ordered Ge0.25Si0.75O2 in C2/m, +2% biaxial strain parallel to (100), zero out-of-plane strain by GLLB-SC -> theoretical smallest direct gap 5.738 eV
ordered BaZr0.5Ti0.5O3 in Fm-3m by BLYP -> theoretical smallest direct gap 2.298 eV
MgZn2O3 in Cmc2_1, ε_biax = -1.5% in the (001) plane by PBEsol -> theoretical smallest direct gap 1.460 eV; vs expt.: MgZn2O3 (alloy, P63mc): band gap 3.99 eV (film, optical transmission)
GeSi2 in P3m1, ε_biax = -1.6% in the (11-20) plane by PBEsol -> theoretical smallest direct gap 1.045 eV
Ru4Ge3C in R3, +1.5% uniaxial strain along [0001] by PBE (remark: doubtful: the gap is so narrow that the bands may be crossed or inverted) -> theoretical smallest direct gap 0.147 eV
FeC2N2Te2 in C2/m by rev-vdW-DF2 -> theoretical smallest direct gap 0.764 eV
RbCaInP2 in P-4m2, ε_biax = -1.2% in the (001) plane by LDA -> theoretical smallest direct gap 0.889 eV
ordered Ge0.5Si0.5O2 in P6_3, -1.5% biaxial strain parallel to (0001), zero out-of-plane strain by PBE -> theoretical smallest direct gap 4.361 eV